Computed values

According to HSE06, GaAlSSe2 [Cc] (-4.5% biaxial strain in the (001) plane) has a calculated VBM–CBM gap of 3.19 eV. According to HSE06+D3(BJ), ZrS2 [R-3m] (under 0.5 GPa) has a cell volume per atom of 21.6 Å^3/atom. At the SevenNet-l3i5 (machine-learned potential) level, Cu2MgGeS2Te2 [Fmm2] shows a compression modulus of 58 GPa. At the PET-MAD-S 1.6 (machine-learned potential) level, BaSr3Ni4Si4 [I4mm] shows a lowest zone-centre optic mode frequency (negative when imaginary) of 76.49 cm^-1. According to HSE06, rock salt BaTe [Fm-3m] (+1.5% (001) biaxial strain) has a calculated minimum vertical band gap of 2.787 eV. At the HSE06 level, Ca2Zn2SiGe [P-6m2] (remark: without LO-TO splitting) shows a maximum zone-center phonon frequency (no LO-TO splitting) of 311 cm^-1. According to LDA, Zr3TiP2Se4 [Pm] (remark: doubtful: it includes the strain energy of another functional's geometry) has a mixing energy relative to Ti2PSe2 and Zr2PSe2 in the R-3m structure of 16.99 meV atom⁻¹. At the PBEsol level, SiS2 [P3221] shows a lowest zone-centre optic mode frequency (negative when imaginary) of 58.39 cm^-1, a mean high-frequency relative permittivity of 6.268, a long-wavelength refractive index n∞ averaged over polarisation directions of 2.504 and an extraordinary minus ordinary refractive index of 0.165. At the EAM (force field) level, TaW [Cmme] shows a cell volume per atom of 16.8 Å^3/atom. According to HISS, WMoPt2 [Pmmm] (fixed WMoRh2 cell) has a calculated VBM–CBM gap of 0.00 eV. At the HSE06 level, Ga2SiS [I-42d] (+2% [100] uniaxial strain, lateral dimensions fixed) shows a calculated VBM–CBM gap of 2.00 eV. At the LDA level, SnPbCl4 [P-1] shows an average electron effective mass of 0.67 m_0. At the PET-OMAD-S (machine-learned potential) level, Al2Si2AsP [Cm] shows a longitudinal wave velocity of the polycrystalline aggregate of 6.883 km s⁻¹, an aggregate shear-wave velocity VS of 3.849 km s⁻¹ and a Debye temperature from elastic constants of 461.0 K. In experiments on Cd0.5Zn0.5S0.5Se0.5 (wurtzite, P63mc), the band gap is 2.43 eV (film, 300 K, optical transmission). At the SG4 level, CdZnSSe [Pmm2] shows a calculated minimum vertical band gap of 0.953 eV. At the PBEsol level, NiAs-type NbS [P63/mmc] (remark: without LO-TO splitting) shows a maximum zone-center phonon frequency (no LO-TO splitting) of 399 cm^-1. At the r2SCAN+rVV10 level, GeTe [Cmcm] shows a DOS near EF (about ±0.2 eV) of 0.186 states/eV per atom and an average vF of 5.717 10⁵ m/s. At the GFN1-xTB (tight binding) level, In2Al3As3P2 [R3m] (under 1.5 GPa) shows a cell volume per atom of 22.7 Å^3/atom. At the r²SCAN level, MgScGa6 [P4/mmm] shows a ΔHf of -0.25 eV per atom. At the LDA level, CuInCl4 [I-4] (remark: doubtful) shows a harmonic average of the effective mass of holes over crystal directions of 4.006 m_0. According to r²SCAN, BaPdGe3 [I4mm] (under 0.5 GPa) has a calculated VBM–CBM gap of 0.00 eV. According to PBEsol, InGa5Sb5As [P3m1] (remark: without LO-TO splitting) has a maximum zone-center phonon frequency (no LO-TO splitting) of 244 cm^-1. According to HSE06+D3, Al2TeSBr2 [P-1] has a highest Γ-point phonon frequency of the simulation cell of 493.9 cm^-1. At the HISS level, CdZn2SeTe2 [P2] shows a calculated VBM–CBM gap of 1.41 eV. Experimentally, TaV2 (Fd-3m) has a volume of 15.29 Å³/atom (diffraction). According to mBEEF, C15 TaV2 [Fd-3m] has a cell volume per atom of 14.7 Å^3/atom.